{"formula": "B2 MnNi", "sg": "Pm-3m, cubic", "xc": "r²SCAN", "volume [Å³/atom]": 12.5, "measured": "volume = 13.23 Å³/atom (diffraction)"}
{"formula": "Ru2CoNi2Si10 (ruthenium cobalt nickel silicide)", "sg": "R3m, rhombohedral", "case": "at 4 gigapascals", "xc": "r²SCAN", "volume [Å³/atom]": 13.3}
{"formula": "VFeSb", "sg": "F-43m", "xc": "r²SCAN", "volume [Å³/atom]": 15.9}
{"formula": "InN", "sg": "F-43m", "xc": "r²SCAN", "volume [Å³/atom]": 15.7, "measured": "InN (P63mc): volume = 15.39 Å³/atom (diffraction)"}
{"formula": "MoSSe", "sg": "P-3m1, trigonal", "case": "P-3m1 atomic arrangement with 10% mixed pairs", "xc": "PET-OMAD-S+D3(BJ) (machine-learned potential)", "volume [Å³/atom]": 17.5}
{"formula": "SnGeS2Se2", "sg": "P3m1, trigonal", "xc": "rVV10", "volume [Å³/atom]": 23.6}
{"formula": "NiPtGeSi", "sg": "Pm, monoclinic", "case": "(100) plane strained biaxially by +2%", "xc": "PET-OMat-S (machine-learned potential)", "volume [Å³/atom]": 14.7}
{"formula": "Ni-Cu-Al compound NiCuAl2", "sg": "P4/mmm, tetragonal", "case": "(100) plane strained biaxially by +0.5%", "xc": "GGA-PBEsol", "volume [Å³/atom]": 12.3}
{"formula": "Na2MnCoAs2 (sodium manganese cobalt arsenide)", "sg": "P-4m2, tetragonal", "case": "(110) plane strained biaxially by -0.8%", "xc": "MACE-MPA-0 (machine-learned potential)", "volume [Å³/atom]": 18.4}
{"formula": "wurtzite gallium monoarsenide", "sg": "P6_3mc, hexagonal", "xc": "GGA-PBEsol", "volume [Å³/atom]": 22.7, "measured": "GaAs (F-43m): volume = 22.59 Å³/atom (diffraction)"}
{"formula": "BaMnAsBi", "sg": "I4/mmm, tetragonal", "xc": "PET-OMat-S (machine-learned potential)", "volume [Å³/atom]": 29.6}
{"formula": "cubic perovskite strontium titanium trioxide", "xc": "GGA-PBEsol", "volume [Å³/atom]": 11.8, "measured": "volume = 11.91 Å³/atom (diffraction)"}
{"formula": "Ba3WS6 (barium tungsten sulfide)", "sg": "Fm-3m, cubic", "xc": "GGA-PBE", "volume [Å³/atom]": 29.5}
{"formula": "GaB5N4P2", "sg": "Amm2, orthorhombic", "xc": "GFN1-xTB (tight binding)", "volume [Å³/atom]": 12.9}
{"formula": "ZnZr4GeC2", "sg": "P-6m2, hexagonal", "xc": "PET-MAD-S 1.6 (machine-learned potential)", "volume [Å³/atom]": 16.7}
{"formula": "NbNI", "sg": "P-6m2", "xc": "rev-vdW-DF2", "volume [Å³/atom]": 19.7}
{"formula": "cubic lanthanum cobaltate", "sg": "Pm-3m, cubic", "case": "at 3 gigapascals", "xc": "WC", "volume [Å³/atom]": 10.7, "measured": "LaCoO3 (Pm-3m) at ambient pressure: volume = 11.15 Å³/atom (diffraction)"}
{"formula": "Ni2AsBr", "sg": "P-6m2", "case": "at 15 GPa", "xc": "r²SCAN", "remark": "doubtful: it relaxed to a cell whose proportions differ from the given one's by over 8%", "volume [Å³/atom]": 14.4}
{"formula": "elemental tantalum", "sg": "Fm-3m, cubic", "xc": "GGA-PBEsol", "volume [Å³/atom]": 18.2, "measured": "Ta (P-421m): volume = 18.44 Å³/atom (295 K, diffraction)"}
{"formula": "Pb6C5Ge", "sg": "P31m, trigonal", "xc": "MACE-MPA-0 (machine-learned potential)", "volume [Å³/atom]": 20.8}
{"formula": "MoReS2Te2", "sg": "P3m1, trigonal", "case": "(0001) plane strained biaxially by +1%", "xc": "optB88-vdW", "volume [Å³/atom]": 21.8}
{"formula": "Ga2CaSrH2F8", "sg": "I4/mmm, tetragonal", "xc": "PET-OMat-S (machine-learned potential)", "volume [Å³/atom]": 13.9}
{"formula": "hexagonal lanthanum sesquioxide", "xc": "r²SCAN", "volume [Å³/atom]": 16.4, "measured": "La2O3 (Ia-3): volume = 18.62 Å³/atom (diffraction)"}
{"formula": "NbTaN2", "sg": "P-6m2", "case": "P-6m2 order with 62% unlike pairs", "xc": "r²SCAN", "volume [Å³/atom]": 10.8}